DFT results

1. MgUSr2O6 (Fm-3m): HSE06 hybrid DFT calculated smallest valence-to-conduction band gap at the same k-point 4.187 eV, harmonic mean of the directional hole effective masses 2.881 mₑ
2. Cs2NaScCl6 double perovskite (Fm-3m), +2% biaxial strain in the (001) plane: DD-r²SCANH calculated smallest valence-to-conduction band gap at the same k-point 7.736 eV
3. Rb3TaTe4 (I-43m): AM05 calculated smallest valence-to-conduction band gap at the same k-point 1.378 eV
4. YBi2S4Cl (C2/m): HSE06 hybrid DFT calculated smallest valence-to-conduction band gap at the same k-point 2.828 eV
5. AsOF (Cc): DD-r²SCANH calculated smallest valence-to-conduction band gap at the same k-point 7.518 eV
6. Zr2SrBaO6 (R3m), pressurized to 10 GPa: DFT-LDA (remark: doubtful: the cell's symmetry or starting geometry may have kept it from a lower structure) calculated smallest valence-to-conduction band gap at the same k-point 3.217 eV
7. K2H4SnS2O10 (P-1): M06-SX calculated smallest valence-to-conduction band gap at the same k-point 5.158 eV
8. Cs2AgCoCl6 (P-3m1), on the lattice of Rb2AgCoCl6: TASK calculated smallest valence-to-conduction band gap at the same k-point 1.291 eV
9. CdZn3Mg4Se8 (C2), uniaxial ε_[001] = +4.5%, ε_⊥ = 0: AM05 calculated smallest valence-to-conduction band gap at the same k-point 1.677 eV
10. CdK2SiTe4 (I-42m), under biaxial strain of +1% in the (110) plane: r2SCAN meta-GGA calculated smallest valence-to-conduction band gap at the same k-point 1.460 eV
11. TaY3O7 (Cmcm), under biaxial strain of -3% in the (010) plane: HSEsol calculated smallest valence-to-conduction band gap at the same k-point 4.835 eV
12. Ca5BaO6 (C2/m), under biaxial strain of +1.5% in the (001) plane: HSE06 hybrid DFT calculated smallest valence-to-conduction band gap at the same k-point 4.892 eV, strain energy per atom 4.062 meV atom⁻¹, average in-plane stress (σ_xx + σ_yy)/2 (tensile > 0) 3.102 GPa
13. Rb2KCs3O6 (Imm2): HSE06 hybrid DFT calculated smallest valence-to-conduction band gap at the same k-point 3.217 eV, harmonic mean of the directional hole effective masses 2.145 mₑ
14. CsRbBrI (P4/mmm), -2% uniaxial strain along [100]: B3PW91 calculated smallest valence-to-conduction band gap at the same k-point 5.419 eV
15. InS (I4/mmm), pressurized to 1.5 GPa: HSE06 hybrid DFT calculated smallest valence-to-conduction band gap at the same k-point 1.879 eV [experiment: InS (Pnnm) at ambient pressure: smallest direct gap = 2.44 eV (single crystal, 300 K, optical measurements)]
16. Sc2GaN3 (Amm2): vdW-DF3-opt1 calculated smallest valence-to-conduction band gap at the same k-point 1.038 eV
17. C4H5NO4S (P-1), +1.5% biaxial strain in the (001) plane: B3LYP calculated smallest valence-to-conduction band gap at the same k-point 5.359 eV
18. ordered CrS1.5Se0.5 (P3m1): HSE12 calculated smallest valence-to-conduction band gap at the same k-point 0.900 eV
19. H2CdF4 (C2/m), pressurized to 7.5 GPa: DSH calculated smallest valence-to-conduction band gap at the same k-point 10.72 eV
20. GaAlFe2K2H12 (C2), under biaxial strain of -1.5% in the (001) plane: DFT (PBEsol) calculated smallest valence-to-conduction band gap at the same k-point 1.488 eV
21. delafossite InCuO2, uniaxial ε_[1-100] = -1.5%, ε_⊥ = 0: HSE06 hybrid DFT calculated smallest valence-to-conduction band gap at the same k-point 2.694 eV
22. AlBrF (P-1): evGW0@PBEsol calculated smallest valence-to-conduction band gap at the same k-point 5.522 eV
23. ZrSe2 (R3m): HSE06+D3(BJ) calculated smallest valence-to-conduction band gap at the same k-point 1.485 eV [experiment: ZrSe2 (P-3m1): smallest direct gap = 1.61 eV]
24. TaLi3O4 (I-43m): TASK calculated smallest valence-to-conduction band gap at the same k-point 5.737 eV [experiment: TaLi3O4 (alloy, Fm-3m): smallest direct gap = 4.95 eV (diffuse reflectance)]
25. CFN (I4mm), pressurized to 4 GPa: DD-RSH-CAM calculated smallest valence-to-conduction band gap at the same k-point 11.30 eV
26. HfCe2O6 (P-3m1), -3% strain applied along the [0001] axis: B3LYP calculated smallest valence-to-conduction band gap at the same k-point 3.510 eV
27. Zr2N2O (I4/mmm): GW (G0W0@HSE06) calculated smallest valence-to-conduction band gap at the same k-point 3.385 eV
28. 15R-ZnS (R3m): HSE06 hybrid DFT calculated smallest valence-to-conduction band gap at the same k-point 3.452 eV [experiment: ZnS (zincblende, F-43m): band gap = 3.54 eV (300 K, direct)]
29. C27H20OSe2 (P-1): M06-HF calculated smallest valence-to-conduction band gap at the same k-point 7.109 eV
30. Ca2Ga2O5 (Ima2): GW (G0W0@HSE06) calculated smallest valence-to-conduction band gap at the same k-point 4.835 eV
31. ZnHg2MgTe4 (P-4m2), +1% strain applied along the [001] axis: HSE06 hybrid DFT calculated smallest valence-to-conduction band gap at the same k-point 1.103 eV, harmonic mean of the directional hole effective masses 0.188 mₑ, strain energy per atom 0.296 meV atom⁻¹, uniaxial tensile stress (negative in compression) 0.289 GPa
32. C10H10I2N2Pd (C2/m): revM06 calculated smallest valence-to-conduction band gap at the same k-point 4.743 eV